Computed values

r²SCANh predicts that monoclinic CuPdF₄ (Cc) has a site magnetic moment (max.) of 1.39 Bohr magnetons, a magnetization of 0.00 T and an energetic preference for ferromagnetism over the lowest-lying alternative ordering of -35 meV per magnetic atom.
r2SCAN predicts that orthorhombic EuSeO₃ (Pmn2₁) (remark: the magnetic order is undecided) has a site magnetic moment (max.) of 6.70 Bohr magnetons, a magnetization of 0.96 T and an energetic preference for ferromagnetism over the lowest-lying alternative ordering of 1 meV per magnetic atom.
r²SCAN+U gives rhombohedral CoFe₂TiO₆ (R3) a site magnetic moment (max.) of 3.95 Bohr magnetons, a magnetization of 0.80 T and an energetic preference for ferromagnetism over the lowest-lying alternative ordering of -65 meV per magnetic atom.
r²SCAN+rVV10 predicts that orthorhombic Mn₃Cr₂N₅ (Cmc2₁) has a site magnetic moment (max.) of 3.56 Bohr magnetons, a magnetization of 0.00 T, a spin polarization ratio at the Fermi energy (absolute value) of 0.0 % and an energetic preference for ferromagnetism over the lowest-lying alternative ordering of -136.8 meV per magnetic atom.
r2SCAN gives Mn3Al8O18 (R-3) (remark: the magnetic order is undecided) a site magnetic moment (max.) of 2.41 Bohr magnetons, a magnetization of 0.14 T and an energetic preference for ferromagnetism over the lowest-lying alternative ordering of -37 meV per magnetic atom.
r2SCAN gives La2NiRhO6 (P21/c) (remark: the magnetic order is undecided) a site magnetic moment (max.) of 1.62 Bohr magnetons, a magnetization of 0.29 T, a spin polarization ratio at the Fermi energy (absolute value) of 100 % and an energetic preference for ferromagnetism over the lowest-lying alternative ordering of 2 meV per magnetic atom.
PBE predicts that Rb2FeF6 (I4/mmm) has a site magnetic moment (max.) of 1.59 Bohr magnetons, a magnetization of 0.14 T and an energetic preference for ferromagnetism over the lowest-lying alternative ordering of 0.0 meV per magnetic atom.
When MnO2 (P42/mnm) is measured, the ordered moment is 2.34 μB (for Mn). r²SCAN+U predicts that β-manganese dioxide (P4₂/mnm) has a site magnetic moment (max.) of 2.52 Bohr magnetons, a magnetization of 0.00 T and an energetic preference for ferromagnetism over the lowest-lying alternative ordering of -31.1 meV per magnetic atom.
r²SCAN+U gives Ni7Ti2O11 (P-1) a site magnetic moment (max.) of 1.66 Bohr magnetons, a magnetization of 0.00 T and an energetic preference for ferromagnetism over the lowest-lying alternative ordering of -81 meV per magnetic atom.
r²SCAN+U predicts that rhombohedral La₄Ni₃O₁₂ (R3̄) (remark: the magnetic order is undecided) has a site magnetic moment (max.) of 0.55 Bohr magnetons, a magnetization of 0.00 T and an energetic preference for ferromagnetism over the lowest-lying alternative ordering of 1 meV per magnetic atom.
r2SCAN predicts that cubic Mn₃Ni₈Al₅ (Pm3̄m) has a site magnetic moment (max.) of 3.64 Bohr magnetons, a magnetization of 0.87 T, a spin polarization ratio at the Fermi energy (absolute value) of 46 % and an energetic preference for ferromagnetism over the lowest-lying alternative ordering of 61.3 meV per magnetic atom.
As measured, BaMnO3 (P63/mmc) has an ordered moment of 1.31 μB (for Mn, 1.7 K, neutron powder diffraction). r2SCAN predicts that rhombohedral barium manganite (R3̄m) has a site magnetic moment (max.) of 2.45 Bohr magnetons, a magnetization of 0.00 T and an energetic preference for ferromagnetism over the lowest-lying alternative ordering of -81.6 meV per magnetic atom.
r²SCAN+U gives Sr2NiTaO6 (I4/m) (remark: the magnetic order is undecided) a site magnetic moment (max.) of 1.23 Bohr magnetons, a magnetization of 0.10 T, a spin polarization ratio at the Fermi energy (absolute value) of 100 % and an energetic preference for ferromagnetism over the lowest-lying alternative ordering of 0.0 meV per magnetic atom.
r²SCAN+rVV10 predicts that hexagonal Ba₂Mn₂Bi₂O (P6₃/mmc) has a site magnetic moment (max.) of 3.67 Bohr magnetons, a magnetization of 0.00 T and an energetic preference for ferromagnetism over the lowest-lying alternative ordering of -94 meV per magnetic atom.
r2SCAN predicts that cubic Li₆TiI₈ (Fm3̄m) (remark: the magnetic order is undecided) has a site magnetic moment (max.) of 1.68 Bohr magnetons, a magnetization of 0.00 T and an energetic preference for ferromagnetism over the lowest-lying alternative ordering of 0.0 meV per magnetic atom.
r²SCAN+U gives monoclinic KPbFe₂O₃F₃ (Pc) a site magnetic moment (max.) of 3.80 Bohr magnetons, a magnetization of 0.00 T and an energetic preference for ferromagnetism over the lowest-lying alternative ordering of -276.1 meV per magnetic atom.